Hf3TiRh4Sb4 (P-43m) by GGA-PBEsol -> atomic volume 20 Å3/atom
Ca3Zn3BiSb2H3 (R3) by r²SCAN -> atomic volume 20 Å3/atom
TiPdGe (P$\bar{6}$2m, no. 189), biaxially strained by +1.2% in the (0001) plane by GGA-PBEsol -> atomic volume 15 Å3/atom [lab value: unstrained TiPdGe (P-62m): volume = 15.52 Å³/atom (293 K, diffraction)]
SiTe$_2$ (Ibam, no. 72), biaxially strained by +1.5% in the (001) plane by HSE06+D3(BJ) -> atomic volume 32 Å3/atom
SO$_2$ (P2$_1$, no. 4), at a pressure of 6 GPa by rVV10 -> atomic volume 14 Å3/atom [lab value: SO2 (Aea2) at ambient pressure: volume = 18.45 Å³/atom (143 K, diffraction)]
Ti$_5$TaAl$_2$C$_4$ (P3m1, no. 156) by GGA-PBEsol -> atomic volume 13 Å3/atom
Ba$_2$SrPbPt$_2$O$_6$ (Cm, no. 8), biaxially strained by -0.8% in the (010) plane by SevenNet-l3i5 (machine-learned potential) -> atomic volume 17 Å3/atom
Nb$_3$Se$_2$ (R$\bar{3}$m, no. 166) by HSE06 -> atomic volume 18 Å3/atom